DFT (r2SCAN) predicts that BaCa2LaIr in P4/mmm has a mean Bader charge on barium atoms of 0.64 e, a mean Bader charge on calcium atoms of 1.13 e, a mean Bader charge on lanthanum atoms of 0.33 e and a mean Bader charge on iridium atoms of -3.13 e.

DFT (r2SCAN) predicts that KPuN2 (potassium plutonium nitride) in #166 has a nearest-neighbour Pu–N distance of 2.27 Å and a nearest-neighbour K–N distance of 2.95 Å.

DFT (r2SCAN) gives intermetallic PaCrAl in #12 a nearest-neighbour Pa–Cr distance of 2.22 Å and a nearest-neighbour Cr–Al distance of 2.57 Å.

DFT (r2SCAN) predicts that Mn5SiC in #63 has a manganese 3d occupation number per atom of 5.8, a band center ε_3d − EF of occupied Mn states of -2.75 eV, a silicon 3p occupation number per atom of 3.3, a band center ε_3p − EF of occupied Si states of -4.48 eV, a carbon 2p occupation number per atom of 3.5 and a band center ε_2p − EF of occupied C states of -5.20 eV.

r²SCAN+rVV10 shifted to the HSE06 gap predicts that BiCdCl (bismuth cadmium chloride) in #8 has a refractive index extrapolated to infinite wavelength of 3.03, an electronic contribution to the dielectric constant of 9.21, a RI at 589 nm of 3.27, a long-wavelength refractive-index anisotropy of 0.305, a 589 nm birefringence of 0.664 and a lowest photon energy with direct absorption coefficient α_dir ≥ 1 μm⁻¹ of 1.13 eV.

hybrid DFT (HSE06) predicts that La6TeSe2S3 in #12 has a theoretical band gap Eg of 0.00 eV.

r²SCAN shifted to the HSE06 gap predicts that CeLaSe2F2 in #99 has a theoretical absorption threshold measured from the band-gap energy of 0.19 eV, a lowest photon energy with direct absorption coefficient α_dir ≥ 10 μm⁻¹ of 3.79 eV, a linear absorption coefficient (direct transitions, 589 nm) of 1.1 per μm and an ideal solar cell efficiency for a 0.5 μm thick absorber with direct absorption only of 15.5 %.

r²SCAN+U predicts that Na3ScCr2O6 (sodium scandium chromium oxide) in #12 has an energy separation to the next valence band of the same spin of 0.02 eV.

DFT (r2SCAN) predicts that intermetallic RhInGa3 in #1 has a Fermi-level DOS projected onto Rh 4d orbitals (per eV per Rh atom) of 0.32, a Fermi-level DOS projected onto In 5s orbitals (per eV per In atom) of 0.046, a Fermi-level DOS projected onto In 5p orbitals (per eV per In atom) of 0.25, a Fermi-level DOS projected onto Ga 4s orbitals (per eV per Ga atom) of 0.041 and a Fermi-level DOS projected onto Ga 4p orbitals (per eV per Ga atom) of 0.24.

hybrid DFT (HSE06) predicts that FeTiF6 (iron titanium fluoride) in #71 has a maximum absolute site-projected moment within Fe spheres of 3.51 μ_B.

r²SCAN+rVV10 predicts that Sr6Bi2NSe in P21/c has an abs(CQ) for N of 0.299 MHz, a highest-frequency N NQR line of 0.276 MHz, an electric field gradient Vzz at Se of -2.34 ×10²¹ V/m² and an electric field gradient asymmetry η at the selenium nucleus of 0.98.

DFT (r2SCAN) gives CoZr3S6 in R-3 an average Bader volume of Co of 11.2 Å3, an average Bader volume of Zr of 12.6 Å3 and an average Bader volume of S of 24.9 Å3.

DFT (r2SCAN) predicts that Ca3Si2As4 in #15 has an electric field gradient Vzz at Si of -3.01 ×10²¹ V/m² and an electric field gradient asymmetry η at the silicon nucleus of 0.51.

r²SCAN+rVV10 predicts that Na3InCl6 (sodium indium chloride) in #163 has an energy above the hull (EAH) of 0.0 meV atom⁻¹, a cohesive energy Ec of 3.27 eV per atom and a theoretical density of 2.65 g/cm3.

DFT (r2SCAN) gives alpha-magnesium hydride in #136 a shear modulus of elasticity of 37.9 GPa, an E-modulus of 91.7 GPa, a transverse contraction ratio of 0.21, a theoretical density of 1.45 g/cm3, a B of 51.6 GPa and a universal anisotropy index A^U of 0.77. Experimentally, it has a density of 1.45 g/cm³ and a bulk modulus of 43 GPa (give or take 2, at room temperature).

r²SCAN + SOC gives BaZn2Si2O7 in Cmcm a valence-band spin-splitting energy of 0.00 meV, a valence-band spin-splitting coefficient α of 0.00 eV Å, a conduction-band spin splitting Δc of 0.00 meV and a conduction-band spin-splitting coefficient α of 0.00 eV Å.